Calculated properties

DFT-r2SCAN gives a (100)-oriented slab of Hf-In compound Hf2In5 (thickness ~10 Å, Tl replacing the outermost In atoms) a theoretical band gap of 0.00 eV.
PBEsol+SOC gives Br2Cl4Cs2Ru (I4/mmm) a theoretical band gap of 0.00 eV.
DFT-HSE06 gives the (11-20) face of Ag-Cu-Al compound AgCu3Al2 (P3m1) (5.5 Å thick film) a theoretical band gap of 0.00 eV.
DFT-r2SCAN predicts that magnesium hafnium carbide (MgHf2C) (R-3m) has a theoretical band gap of 0.00 eV.
DFT-HSE06 gives InNb2O8Sb (C2) a theoretical band gap of 2.21 eV.
MS-B86bl gives the (010) face of CaF4H2 (Fddd) (12.6 Å thick film) a theoretical band gap of 7.16 eV.
DFT-HSE06 gives the La-Pt-Ni-In compound La3Pt2NiIn3 (P-62m) a theoretical band gap of 0.00 eV.
evGW0@r2SCAN gives Pb2SeSn2Te3 (Cm) a theoretical band gap of 0.54 eV.
HISS predicts that the (001) face of Pd-Ag compound Pd4Ag (Immm) (20.8 Å thick film) has a theoretical band gap of 0.00 eV.
DFT-HSE06 predicts that the (010) surface of CaCO3-IIIb (P-1) (12.1 Å film) has a theoretical band gap of 6.38 eV.
PBEsol+DMFT gives MnPt5 (Cmmm) a theoretical band gap of 0.00 eV.
DFT-HSE06 predicts that the (010) face of Ca-La-Ir compound Ca2LaIr (Pnma) (14.4 Å thick film) has a theoretical band gap of 0.00 eV.
DFT-HSE06 predicts that the (10-10) face of titanium indium nitride (Ti6In2N) (P-3m1) (10.2 Å thick film) has a theoretical band gap of 0.00 eV.
DFT-HSE06 gives the (100) face of BLaS3 (P2_1/m) (10.0 Å thick film) a theoretical band gap of 2.71 eV. In the lab, bulk BLaS3 (Pna21) shows a band gap of 3.18 eV.
r2SCAN+rVV10 predicts that the Ti-Rh-Co-Ir compound Ti3RhCo4Ir4 (P2/m) has a theoretical band gap of 0.00 eV.
HSEsol gives the (100) face of calcium palladium hydride (Ca2PdH4) (I4/mmm) (7.0 Å thick film) a theoretical band gap of 0.29 eV.
DFT-r2SCAN gives Cu4SeSi2Te5 (P1) a theoretical band gap of 0.34 eV.
MGGAC predicts that the (100) surface of Zr2Co2Sn (P4/mbm) (14.2 Å film) has a theoretical band gap of 0.00 eV.
PBEsol+DMFT gives the Ti-Ta-Co compound Ti5TaCo6 (Cmmm) a theoretical band gap of 0.00 eV.
DFT-PBEsol predicts that the (110) surface of Ba3Ag2Zn4 (C2/m) (8.6 Å film) has a theoretical band gap of 0.00 eV.
DFT-HSE06 gives InGaNAs (R3m) a theoretical band gap of 0.00 eV.
HISS gives a nanosheet of SiTe3Y (P-31m) (2 layers thick) a theoretical band gap of 1.85 eV.
GW (G₀W₀@r2SCAN) predicts that a nanosheet of zirconium tin sulfide (ZrSnS4) (Pmc2_1) (2 layers thick) has a theoretical band gap of 1.66 eV.
HISS+SOC predicts that a nanosheet of BBiCaS4 (C2/m) (1L nanosheet) has a theoretical band gap of 3.25 eV.